DFT results

When CdSb (space group Pbca) is calculated with DFT-PBEsol, the lattice constant a is 6.440 Å, the lattice constant b is 8.247 Å and the lattice constant c is 8.547 Å. As measured, it has a = 6.471, b = 8.253, c = 8.526 Å (diffraction, on the paper's own axes).
When α-Sr3(PO4)2 (space group R-3m) is calculated with DFT (r2SCAN), the cohesive energy is 5.83 eV per atom.
We ran BEEF-vdW on sursassite (Mn2Al3Si3O11(OH)3) and found that its spin moment of Mn is 4.25 μB.
We ran MS2 on hexagonal Laves phase TaFe2 and found that its energy of formation is -0.17 eV per atom. Measurements on it find a formation enthalpy of -13.8 kcal/mol (298 K).
We ran vdW-DF2 on zincochromite (ZnCr2O4) (remark: without LO-TO splitting) and found that its top optical phonon is 625 cm⁻¹. Experimentally, it has a highest zone-centre phonon of 688 cm⁻¹ (cubic spinel, single crystal, 300 K, Raman scattering).
When Cu3CdTi4O12 (space group Im-3) is calculated with hybrid DFT (HSE06), the calculated least direct gap is 3.39 eV.
When NaBrO3 (space group P213) is calculated with r2SCAN+D3, the volume is 14.5 Å³ per atom. Experiment gives it a volume of 15.09 Å³/atom (diffraction).
We ran r2SCAN+rVV10 with independent particles and G0W0's gap on rock-salt PbTe (space group Fm-3m) (on the r2SCAN+rVV10 structure) (remark: at long wavelengths) and found that its refractive index is 4.62 and its birefringence is 0.000. As measured, PbTe (Fm-3m) has a refractive index of 5.48 (at 18520 nm).